Q: What does r²SCAN give for NaCa$_4$Al$_3$O$_9$ (R$\bar{3}$) (remark: without LO-TO splitting)?
A: The highest-frequency Γ mode without LO–TO splitting is 913 cm^-1.

Task: estimate the HSE06 result for LiAgF4 (C2/c) (remark: without LO-TO splitting).
Answer: highest-frequency Γ mode without LO–TO splitting 599 cm^-1

Task: estimate the r²SCAN result for LiAgBr2 (Pmn21) (remark: without LO-TO splitting).
Answer: highest-frequency Γ mode without LO–TO splitting 319 cm^-1

Task: estimate the r²SCAN result for Cs2W2O7 (P-3m1) (remark: without LO-TO splitting).
Answer: highest-frequency Γ mode without LO–TO splitting 1004 cm^-1

Task: estimate the r²SCAN result for AgAuS (C2/m) (remark: without LO-TO splitting).
Answer: highest-frequency Γ mode without LO–TO splitting 376 cm^-1

Task: estimate the r²SCAN result for CsNbN$_2$ (I$\bar{4}$2d) (remark: without LO-TO splitting).
Answer: highest-frequency Γ mode without LO–TO splitting 1040 cm^-1

Q: What does r2SCAN+D4 give for Ti(SCN)$_2$Cl$_2$ (P$\bar{1}$) (remark: without LO-TO splitting)?
A: The highest-frequency Γ mode without LO–TO splitting is 2146 cm^-1.

In experiments on BiB3O6 (C2), the highest zone-centre phonon is 1484 cm⁻¹ (single crystal, 300 K, polarized infrared reflectivity).
Q: What does r²SCAN give for BIBO (BIBO) (remark: without LO-TO splitting)?
A: The highest-frequency Γ mode without LO–TO splitting is 1476 cm^-1.

Q: What does r²SCAN give for LiB$_{13}$C$_2$ (Imma) (remark: without LO-TO splitting)?
A: The highest-frequency Γ mode without LO–TO splitting is 1674 cm^-1.

Q: What does r²SCAN give for RbAc$_2$CuTeSe$_3$ (Cmcm) (remark: without LO-TO splitting)?
A: The highest-frequency Γ mode without LO–TO splitting is 203 cm^-1.

Q: What does r2SCAN+rVV10 give for Sr(N$_3$)Cl (P2$_1$/m) (remark: without LO-TO splitting)?
A: The highest-frequency Γ mode without LO–TO splitting is 2162 cm^-1.

Task: estimate the r²SCAN result for lithium magnesium germanate (P2/c) (remark: without LO-TO splitting).
Answer: highest-frequency Γ mode without LO–TO splitting 704 cm^-1